First-principles data

InGaNAs(11-20) surface (R3m, no. 160), 7.6 Å film / PET-OMat-S (machine-learned potential) / surface energy per unit area 0.55 J m-2
ordered Nb0.25Ta0.75O2 (C2/m, no. 12) / DFT (PBE) (remark: doubtful: it includes the strain energy of another functional's geometry) / E_form -2.61 eV atom⁻¹
TaAsP (C2/m, no. 12) / HSEsol / computed band gap 0.00 eV
TiBrCl(100) surface (P4/nmm, no. 129), 4.6 Å film / DFT (PBE) / maximum local spin moment 1.464 μ_B
SnPtS2Se2, nanosheet / DFT-LDA / valence band maximum below the vacuum level 5.58 eV
ScNbSi2 (Pmc21, no. 26), neutral Si-site vacancy (VSi) (next to 3 Nb, 4 Sc and 2 Si), 32-atom cell, from the pure elements / r2SCAN meta-GGA (remark: doubtful: it includes the strain energy of another functional's geometry) / formation energy E_f 2.63 eV
HfTaSi2(11-20) surface (R-3m, no. 166), 7.3 Å film / DFT (PBEsol) / surface energy per unit area 2.04 J m-2
Ga2NP(11-20) surface (P3m1, no. 156), 7.1 Å film / DFT (PBE) / CBM depth below vacuum 4.31 eV
TiHf3NbC5 (Cm) / DFT (PBEsol) / lattice parameter along the a axis 5.533 Å / b 3.194 Å / unit-cell parameter c 13.14 Å
ordered NiGe0.5Si0.5 (P21, no. 4) / PET-OMat-S (machine-learned potential) (remark: without LO-TO splitting) / highest Γ-point phonon frequency 356 cm^-1
PdTe2 (P-3m1, no. 164) / SevenNet-0 (machine-learned potential) / cell volume per atom 25.6 A^3/atom [experiment: volume 23.90 Å³/atom (113 K, diffraction)]
beta-GaSe, nanosheet, 1 layer / HSE06@PBE / valence band maximum below the vacuum level 6.33 eV [experiment: GaSe (P-6m2): ionisation energy 5.4 eV (ultraviolet photoemission in ultrahigh vacuum)]